Calculations on lead tin zirconium oxide (Pb2SnZrO6) (space group #123) with MACE-MPA-0 (machine-learned potential) (remark: without LO-TO splitting) yield a maximum zone-center phonon frequency (no LO-TO splitting) of 710 1/cm.

Calculations on MgPdGa intermetallic (space group #14) with DFT (PBEsol) (remark: without LO-TO splitting) yield a maximum zone-center phonon frequency (no LO-TO splitting) of 260 1/cm.

With rev-vdW-DF2, we obtain for an atomically thin sheet of AlSe (aluminum monoselenide) (+2% in-plane biaxial strain) an energy difference ΔE with respect to the unstrained lattice of 7.032 meV per atom and a mean in-plane 2D stress (positive = tensile) of 1.749 N/m.

With MACE-MPA-0 (machine-learned potential), we obtain for CoCdMgAs2O8 (space group #1) (+0.8% isotropic strain within the (001) plane) a V/N of 13.7 A^3/atom.

Calculations on ordered Zr0.75Ti0.25Sb (space group #187) (P-6m2 ordered phase, 0% dissimilar pairs) with DFT (PBEsol) yield a N(E) within ~0.4 eV of EF of 0.535 states/eV per atom and a total energy with respect to the P3m1-ordered phase of 0.843 meV per atom.

With HSE06 hybrid DFT, we obtain for scandium molybdenum boride (ScMo2B6) (space group #191) (remark: without LO-TO splitting) a maximum zone-center phonon frequency (no LO-TO splitting) of 870 1/cm.

Calculations on LiNaBi2Te4 (space group Imma) (Imma order with 46% unlike pairs) with r2SCAN meta-GGA yield a formation energy from the elements of -0.62 eV atom⁻¹.

Calculations on TiCu2Al intermetallic (space group #123) with RPA@PBEsol (remark: doubtful: it includes the strain energy of another functional's geometry) yield a formation energy from the elements of -0.20 eV atom⁻¹.

Calculations on MoRuAl intermetallic (space group #187) with OFR2 yield a formation energy from the elements of -0.13 eV atom⁻¹.

Calculations on PbLa3Te4 (space group Cmmm) with HSE06 hybrid DFT yield a computed bandgap energy of 0.00 eV.

With MN15-L, we obtain for VSeTe (space group #156) a net spin moment of 0.43 Bohr magnetons per atom.

With RPA@r²SCAN, we obtain for titanium arsenide (Ti3As) (space group #223) a formation energy from the elements of -0.49 eV atom⁻¹.

With PET-OMAD-S (machine-learned potential), we obtain for TaV3Pd4 (space group Pmm2) a V/N of 14.4 A^3/atom.

Calculations on ScPbIO6 (space group P312) (on the lattice of GaPbIO6) with r2SCAN meta-GGA yield a Hill shear modulus of 37.35 GPa, a Young's modulus E in the Hill approximation of 102.0 GPa, an elastic constant C11 of 220.7 GPa, an elastic constant C12 of 147.1 GPa and an elastic constant C13 of 85.87 GPa.

Calculations on Ca2HgO2I2 (space group C2/m) with HLE17 yield a photon energy at which the absorption coefficient reaches 10 μm⁻¹ of 3.691 eV, a R(589 nm) of 13.14 %, an optical constant n at 589 nm of 2.137, an extinction coefficient at 589 nm of 0.000, an optical constant n at 193 nm of 1.816 and an extinction coefficient at 193 nm of 1.658.

With DFT (PBEsol), we obtain for LaNi2Ga (space group P63/mmc) a lowest optical-branch frequency at the BZ center (negative for an imaginary mode) of 49.47 1/cm.

Experimentally, Ba2Bi2O5 (P21/c) has a = 7.341, b = 7.579, c = 6.072 Å (synchrotron X-ray and neutron powder diffraction, on the paper's own axes). With r2SCAN meta-GGA, we obtain for Ba2Bi2O5 (space group P21/c) an a of 7.415 Å, a lattice parameter b of 7.542 Å, a lattice constant c of 6.168 Å, a ρ of 7.569 g/cm³, a mean NN distance of 2.212 Å and a conventional unit cell angle β of 100.7 degrees.

Calculations on NiCu3Al4 intermetallic (space group #65) with r2SCAN meta-GGA yield a V/N of 12.5 A^3/atom.

Calculations on niobium tin sulfide (NbSn2S6) (space group #162) with rev-vdW-DF2 yield a V/N of 22.4 A^3/atom.

With DFT (PBEsol), we obtain for WCrIr6 intermetallic (space group #123) a formation energy from the elements of -0.27 eV atom⁻¹.

Calculations on FePt3Ni3 intermetallic (space group #160) with PET-OMat-S (machine-learned potential) (remark: without LO-TO splitting) yield a maximum zone-center phonon frequency (no LO-TO splitting) of 273 1/cm.

With GFN1-xTB (tight binding), we obtain for tungsten selenide (W3Se4) (space group #176) (remark: doubtful: it relaxed to a cell whose proportions differ from the given one's by over 8%) a N(E) within ~0.4 eV of EF of 0.454 states/eV per atom, a Hill shear modulus of 39.27 GPa, a Young's modulus E in the Hill approximation of 98.17 GPa, an elastic constant C11 of 91.25 GPa, an elastic constant C12 of 28.43 GPa and an elastic constant C13 of 51.83 GPa.

With r²SCAN+rVV10, we obtain for ordered W0.5Mo0.5Se0.5Te1.5 (space group #156) a V/N of 24.4 A^3/atom.

With r2SCAN meta-GGA, we obtain for TaNb2Ni2Al7 intermetallic (space group #8) (+1% isotropic strain within the (100) plane) a maximum distance from Al to its first-shell neighbors of 3.023 Å and a strain along the (100) plane normal of -0.547 %.

With HSE06 hybrid DFT, we obtain for rubidium nickel fluoride (Rb2NiF5) (space group #123) (AFM, alternating (110) planes) a max. atomic spin moment ms of 0.930 μ_B.

With r2SCAN meta-GGA, we obtain for cesium calcium manganese telluride (Cs2CaMn2Te4) (space group #12) (remark: not the ground state) a computed bandgap energy of 1.30 eV.

Calculations on iron palladium phosphide (FePdP) (space group #129) with DFT (PBEsol) yield a lowest optical-branch frequency at the BZ center (negative for an imaginary mode) of 77.88 1/cm, a R(589 nm) of 51.73 %, an optical constant n at 193 nm of 2.036 and an extinction coefficient at 193 nm of 1.550.

With SevenNet-l3i5 (machine-learned potential), we obtain for Rb2AgCrI6 (space group P-3m1) a formation energy from the elements of -0.92 eV atom⁻¹.

Calculations on RhCo5 intermetallic (space group #12) with SevenNet-l3i5 (machine-learned potential) yield a Hill shear modulus of 82.39 GPa, a Young's modulus E in the Hill approximation of 218.3 GPa, a ν_VRH of 0.325, a speed of sound (longitudinal, polycrystalline) of 5.740 km s⁻¹, a polycrystalline transverse sound velocity of 2.925 km s⁻¹ and a ΘD (elastic) of 433.3 K.

Calculations on Y2Pd6Al intermetallic (space group #12) with SG4 yield a V/N of 17.4 A^3/atom.

With r²SCAN+rVV10, we obtain for CdGeI4 (space group #12) a lowest optical-branch frequency at the BZ center (negative for an imaginary mode) of 38.61 1/cm.

Calculations on C3S2 (carbon subsulfide) (space group #64) with DFT-LDA (remark: doubtful) yield a hole effective mass mh* harmonically averaged over directions of 0.821 m_e.